formula	symmetry	case	experiment	method	remark	result
triclinic C18H10F3NO6S4	P-1	-	a = 7.893, b = 8.096, c = 16.569 Å (single crystal, 300 K, single-crystal X-ray diffraction, on the paper's own axes)	rVV10	-	a 7.880 Å; unit-cell parameter b 8.011 Å; c-axis length 16.46 Å; theoretical density 1.802 g/cc; mean distance to the closest neighbouring atom 1.281 Å; shortest O nearest-neighbour distance 1.222 Å
trigonal intermetallic TaNbW2Co8	P3m1	-	-	r2SCAN meta-GGA	-	a 4.673 Å; c-axis length 7.633 Å; theoretical density 12.80 g/cc; mean distance to the closest neighbouring atom 2.455 Å; shortest Ta nearest-neighbour distance 2.726 Å; largest Ta–ligand distance in the first coordination shell 2.891 Å
rhombohedral Tl4SnSe8 (thallium tin selenide)	R3m	-2.25% strain applied along the [0001] axis	-	r2SCAN meta-GGA	-	a 8.213 Å; c-axis length 19.45 Å; theoretical density 6.876 g/cc; mean distance to the closest neighbouring atom 2.703 Å; shortest Se nearest-neighbour distance 2.649 Å; largest Se–ligand distance in the first coordination shell 2.930 Å
monoclinic C4H12CuN2O4	P21/c	at a pressure of 0.5 GPa	C4H12CuN2O4 (P21/c): a = 5.452, b = 10.22, c = 7.518 Å (single crystal, 295 K, single-crystal X-ray diffraction, on the paper's own axes)	HSE06+D3	-	a 5.338 Å; unit-cell parameter b 10.15 Å; theoretical density 1.927 g/cc; mean distance to the closest neighbouring atom 1.148 Å; shortest Cu nearest-neighbour distance 1.968 Å; largest Cu–ligand distance in the first coordination shell 2.016 Å
rhombohedral SnMnAgTlBr6	R3	-	-	r2SCAN meta-GGA	-	a 7.533 Å; c-axis length 19.07 Å; theoretical density 5.130 g/cc; mean distance to the closest neighbouring atom 2.784 Å
orthorhombic NiGe	Pnma	-	a = 5.4, b = 3.45, c = 5.85 Å (powder, X-ray diffraction, on the paper's own axes)	r2SCAN meta-GGA	-	a 5.326 Å; unit-cell parameter b 3.434 Å; c-axis length 5.807 Å; theoretical density 8.213 g/cc; mean distance to the closest neighbouring atom 2.324 Å; shortest Ni nearest-neighbour distance 2.324 Å
tetragonal intermetallic YCu2AlGa	I4mm	at a pressure of 15 GPa	-	DFT (PBEsol)	-	a 3.964 Å; c-axis length 9.519 Å; theoretical density 6.942 g/cc; mean distance to the closest neighbouring atom 2.459 Å; shortest Y nearest-neighbour distance 3.031 Å; largest Y–ligand distance in the first coordination shell 3.109 Å
orthorhombic C6H5I2N	P212121	-	a = 4.387, b = 10.963, c = 16.978 Å (200 K, diffraction, on the paper's own axes)	r2SCAN+D3(BJ)	-	a 4.387 Å; unit-cell parameter b 10.83 Å; c-axis length 16.95 Å; theoretical density 2.843 g/cc; mean distance to the closest neighbouring atom 1.279 Å; shortest H nearest-neighbour distance 1.012 Å
monoclinic RuTl2Cl2Br4	C2/m	(010) in-plane biaxial strain of -0.75%	-	r2SCAN meta-GGA	-	a 11.87 Å; unit-cell parameter b 7.468 Å; c-axis length 7.491 Å; theoretical density 5.758 g/cc; mean distance to the closest neighbouring atom 2.623 Å; shortest Ru nearest-neighbour distance 2.293 Å
rhombohedral Mg4Zn3O7 (magnesium zinc oxide)	R-3m	at a pressure of 2 GPa	-	r2SCAN meta-GGA	-	a 2.982 Å; c-axis length 51.08 Å; theoretical density 5.132 g/cc; mean distance to the closest neighbouring atom 2.099 Å; shortest O nearest-neighbour distance 2.085 Å; largest O–ligand distance in the first coordination shell 2.132 Å
rhombohedral In2Ga4AlP7 (indium gallium aluminum phosphide)	R3m	-	-	HSE06 hybrid DFT	-	a 3.950 Å; c-axis length 67.94 Å; theoretical density 4.083 g/cc; mean distance to the closest neighbouring atom 2.386 Å; shortest P nearest-neighbour distance 2.357 Å; largest P–ligand distance in the first coordination shell 2.551 Å
K3Na2AuO2Te	P-4m2	-1% biaxial strain in the (001) plane	-	HSE06 hybrid DFT	-	a 5.084 Å; c-axis length 9.264 Å; theoretical density 3.606 g/cc; mean distance to the closest neighbouring atom 2.474 Å; shortest O nearest-neighbour distance 1.995 Å; largest O–ligand distance in the first coordination shell 1.995 Å
tetragonal Pb4MgSe4Te	I4mm	-	-	r2SCAN meta-GGA	-	a 4.388 Å; c-axis length 30.46 Å; theoretical density 7.340 g/cc; mean distance to the closest neighbouring atom 2.874 Å
ScSe3	Cmcm	-1.2% uniaxial strain along [010]	-	r2SCAN+D3(BJ)	-	a 3.788 Å; unit-cell parameter b 23.11 Å; c-axis length 3.788 Å; theoretical density 5.646 g/cc; mean distance to the closest neighbouring atom 2.738 Å; shortest Sc nearest-neighbour distance 2.798 Å
orthorhombic intermetallic Cr2Co3Ir3	Fmmm	-	-	DFT (PBEsol)	doubtful	a 7.140 Å; unit-cell parameter b 7.314 Å; c-axis length 7.343 Å; theoretical density 14.85 g/cc; mean distance to the closest neighbouring atom 2.555 Å; shortest Cr nearest-neighbour distance 2.555 Å
orthorhombic Al2SiO5	Pnnm	at a pressure of 16 GPa	Al2SiO5 (Pnnm): a = 7.792, b = 7.896, c = 5.553 Å (back-reflection Weissenberg X-ray, on the paper's own axes); Al2SiO5 (andalusite, Pnnm) at ambient pressure: density = 3.17 g/cm³ (from specific gravity)	r2SCAN meta-GGA	-	a 7.489 Å; unit-cell parameter b 7.692 Å; c-axis length 5.450 Å; theoretical density 3.428 g/cc; mean distance to the closest neighbouring atom 1.672 Å; shortest Al nearest-neighbour distance 1.770 Å
trigonal RbLiCrO4 (rubidium lithium chromium oxide)	P31c	-	a = 5.402, c = 9.175 Å (single crystal, 293 K, single-crystal X-ray diffraction)	HSE06 hybrid DFT	-	a 5.422 Å; c-axis length 9.204 Å; theoretical density 2.954 g/cc; mean distance to the closest neighbouring atom 1.868 Å
monoclinic C6H3Cl3	C2/c	(001) in-plane biaxial strain of -1.6%	-	HSE06+D3	-	a 9.413 Å; unit-cell parameter b 11.12 Å; c-axis length 7.278 Å; theoretical density 1.675 g/cc; mean distance to the closest neighbouring atom 1.315 Å; shortest H nearest-neighbour distance 1.081 Å
monoclinic In2ScSiO2	C2/c	at a pressure of 1 GPa	-	r2SCAN meta-GGA	-	a 6.183 Å; unit-cell parameter b 12.67 Å; c-axis length 5.938 Å; theoretical density 5.275 g/cc; mean distance to the closest neighbouring atom 2.256 Å; average O-site bond length (6 nearest neighbors) 2.500 Å
orthorhombic C3H3BrO2	Cmc21	at a pressure of 3 GPa	C3H3BrO2 (Cmc21): a = 6.309, b = 10.727, c = 6.391 Å (100 K, diffraction, on the paper's own axes)	HSE06+D3	-	a 5.876 Å; unit-cell parameter b 10.19 Å; c-axis length 6.315 Å; theoretical density 2.652 g/cc; mean distance to the closest neighbouring atom 1.205 Å; shortest H nearest-neighbour distance 1.014 Å
triclinic K2H4FeS2O10	P-1	-	-	r2SCAN meta-GGA	-	a 5.377 Å; unit-cell parameter b 6.427 Å; c-axis length 7.255 Å; theoretical density 2.730 g/cc; mean distance to the closest neighbouring atom 1.485 Å
orthorhombic MoAs2 (molybdenum arsenide)	Cmc21	(001) in-plane biaxial strain of -1%	-	r2SCAN meta-GGA	-	a 3.243 Å; unit-cell parameter b 11.65 Å; c-axis length 5.361 Å; theoretical density 8.059 g/cc; mean distance to the closest neighbouring atom 2.458 Å; shortest As nearest-neighbour distance 2.401 Å
rhombohedral Al6Si5 (aluminum silicide)	R-3c	at a pressure of 5 GPa	-	HSE06 hybrid DFT	-	a 11.05 Å; c-axis length 11.30 Å; theoretical density 2.522 g/cc; mean distance to the closest neighbouring atom 2.413 Å; shortest Si nearest-neighbour distance 2.341 Å; largest Si–ligand distance in the first coordination shell 2.551 Å
C2H3N	P21/c	-	a = 4.102, b = 8.244, c = 7.97 Å (single crystal, 201 K, single-crystal X-ray diffraction, on the paper's own axes)	r2SCAN+D3(BJ)	-	a 3.871 Å; unit-cell parameter b 7.958 Å; c-axis length 7.643 Å; theoretical density 1.170 g/cc; mean distance to the closest neighbouring atom 1.112 Å; conventional unit cell angle β 98.15 °
trigonal Hf3TiP4 (hafnium titanium phosphide)	P3m1	-	-	r2SCAN meta-GGA	-	a 3.625 Å; c-axis length 12.17 Å; theoretical density 8.481 g/cc; mean distance to the closest neighbouring atom 2.548 Å
monoclinic MoSe2 (molybdenum selenide)	C2/m	at a pressure of 0.5 GPa	MoSe2 (2H, P63/mmc) at ambient pressure: density = 6.98 g/cm³	r2SCAN+rVV10	-	a 13.77 Å; unit-cell parameter b 3.293 Å; c-axis length 5.928 Å; theoretical density 6.763 g/cc; mean distance to the closest neighbouring atom 2.534 Å; shortest Se nearest-neighbour distance 2.500 Å
triclinic C4H5N3O2	P1	at a pressure of 8 GPa	C4H5N3O2 (P1): a = 3.898, b = 5.723, c = 6.267 Å (single crystal, 104.8 K, single-crystal X-ray diffraction, on the paper's own axes)	HSE06+D3	-	a 3.397 Å; unit-cell parameter b 5.270 Å; c-axis length 5.985 Å; theoretical density 2.035 g/cc; mean distance to the closest neighbouring atom 1.164 Å; shortest C nearest-neighbour distance 1.073 Å
orthorhombic AlSb (aluminum antimonide)	Cmcm	-	AlSb (sphalerite, F-43m): density = 4.218 g/cm³	DFT (PBEsol)	-	a 5.609 Å; unit-cell parameter b 6.318 Å; c-axis length 5.190 Å; theoretical density 5.372 g/cc; mean distance to the closest neighbouring atom 2.804 Å
IrCo5	P-62m	-	-	DFT (PBEsol)	-	a 4.343 Å; c-axis length 4.053 Å; theoretical density 12.21 g/cc; mean distance to the closest neighbouring atom 2.482 Å
monoclinic SrCaMg4O6 (strontium calcium magnesium oxide)	C2/m	(001) in-plane biaxial strain of +1%	-	HSE06 hybrid DFT	-	a 5.316 Å; unit-cell parameter b 10.60 Å; c-axis length 5.235 Å; theoretical density 3.706 g/cc; mean distance to the closest neighbouring atom 2.112 Å; shortest Ca nearest-neighbour distance 2.618 Å
IrFeBi2O8	Cmmm	-	-	r2SCAN meta-GGA	-	a 6.740 Å; unit-cell parameter b 6.791 Å; c-axis length 6.666 Å; theoretical density 8.642 g/cc; mean distance to the closest neighbouring atom 2.009 Å
L12 FePt3	Pm-3m	at 5 GPa	FePt3 (L1_2, Pm-3m) at ambient pressure: a = 3.88 Å; FePt3 (isoferroplatinum, Pm-3m) at ambient pressure: density = 18.42 g/cm³ (calculated from X-ray cell)	r2SCAN meta-GGA	not the ground state	a 3.865 Å; theoretical density 18.43 g/cc; mean distance to the closest neighbouring atom 2.733 Å; shortest Pt nearest-neighbour distance 2.733 Å; largest Pt–ligand distance in the first coordination shell 2.733 Å; volumetric change -1.930 %